Calculated properties

tetragonal HfMoO4(1 1 0) in I4_1/amd, 7.0 Å thin film by HISS => largest spin moment on one atom 1.383 μB
monoclinic LaCu2F6(0 1 0) in C2/m, 6.1 Å thin film by HISS => largest spin moment on one atom 0.864 μB
tetragonal Mg4CuO5(1 1 0) in I4/mmm, 4.2 Å thin film by HSE06 => largest spin moment on one atom 0.751 μB
NiCN2 in Cmcm, neutral C-on-N antisite, 32-atom cell by B3LYP => largest spin moment on one atom 1.555 μB
trigonal Ga2AlPAs2 in P3m1, neutral vacant As site (site 3 of 4), calculated in a cell of 48 atoms by mTASK => largest spin moment on one atom 0.098 μB
monoclinic SrMn2F6(0 1 0) in C2/m, 6.1 Å thin film by r²SCAN+rVV10 (remark: not the ground state) => largest spin moment on one atom 4.432 μB
Fe4Co3PtNi2 in Amm2, (010) surface, 5.4 Å film by HISS => largest spin moment on one atom 3.421 μB
Ba3In2O5Se in P4/mmm, Bi substituting for Se, 1 in 4 by SOGGA (remark: doubtful: differences from other cells or methods may come from unequal k-meshes, smearings or other settings) => largest spin moment on one atom 0.084 μB
zincblende zinc oxide, Pt replacing Zn, 1 of 16 replaced by PBEsol => largest spin moment on one atom 1.206 μB
orthorhombic perovskite sodium iron trifluoride(1 0 0), 11.3 Å thin film by HSE06 => largest spin moment on one atom 3.590 μB
tetragonal Li4IrO4(1 0 1) in I4/m, 9.8 Å thin film by PBEsol (remark: not the ground state; doubtful: two programs disagree under PBEsol) => largest spin moment on one atom 1.377 μB
Ba2NiF6, slab model of the (0001) surface, roughly 9 angstroms thick, using the ordered phase's crystallographic axes, outermost barium atoms replaced by strontium by r2SCAN => largest spin moment on one atom 1.727 μB
thiospinel Sc2MnS4 by r²SCAN+rVV10 (remark: not the ground state) => largest spin moment on one atom 4.345 μB; vs measured: ordered moment 5.27 μB (cubic spinel, single crystal, for Mn, 1.38 K, single-crystal neutron diffraction refinement)
Ba3Mn2S6 in Fmmm by HSE12s => largest spin moment on one atom 4.108 μB
monoclinic ScVAsPO8 in Cm by revPBE0 => largest spin moment on one atom 1.874 μB
cubic Co3Ni(1 1 1) in Pm-3m, 6.0 Å thin film by mBEEF => largest spin moment on one atom 1.952 μB
orthorhombic Sc2MnTeO8 in Cmmm by AK13 => largest spin moment on one atom 2.999 μB
monoclinic Cu4CoSi2S7 in C2 by LDA (remark: not the ground state) => largest spin moment on one atom 1.942 μB
In2MnNiO6 in P21/c by r²SCAN+rVV10 => largest spin moment on one atom 2.766 μB; vs measured: ordered moment 3 μB (for Mn, 1.5 K, neutron powder diffraction)
beta-H2CoO2, 2D sheet, 2-layer-thick film by HSE06 => largest spin moment on one atom 2.724 μB
K2OsBr6 in C2/m, (110) surface, 17.6 Å film by r2SCAN => largest spin moment on one atom 1.411 μB
orthorhombic ZnVO3(1 0 0) in Pnma, 5.1 Å thin film by HSE06 => largest spin moment on one atom 0.796 μB
rhombohedral La2CoNiO6(11-20) in R-3, 8.1 Å thin film by HSE12s => largest spin moment on one atom 3.058 μB
monoclinic YFeF6(1 0 0) in C2/m, 7.9 Å thin film by HSE06 => largest spin moment on one atom 4.349 μB
monoclinic UCrO4 in P2_1/c by r2SCAN => largest spin moment on one atom 2.808 μB
trigonal Ta2VO6(11-20) in P-31m, 5.2 Å thin film by HSE06 => largest spin moment on one atom 1.889 μB
copper sulfate, 2D sheet by r2SCAN => largest spin moment on one atom 0.669 μB
Cs2MoOF5, slab model of the (100) surface, t_film ≈ 10 Å, surface ∥ parent {110}_cubic, outermost F → Cl by vdW-DF-cx => largest spin moment on one atom 0.804 μB
cubic TiMnPtAl(1 1 0) in F-43m, 6.3 Å thin film by r2SCAN => largest spin moment on one atom 4.227 μB
rhombohedral Mn2Cr3AlS8 in R-3m by PBEsol => largest spin moment on one atom 3.898 μB
tetragonal KNaEuNbO5(1 0 0) in P4/nmm, 11.3 Å thin film by HSEsol => largest spin moment on one atom 6.001 μB
hexagonal CsVCl3 in P63/mmc, (11-20) surface, 10.8 Å film by HSE06 (remark: not the ground state) => largest spin moment on one atom 2.644 μB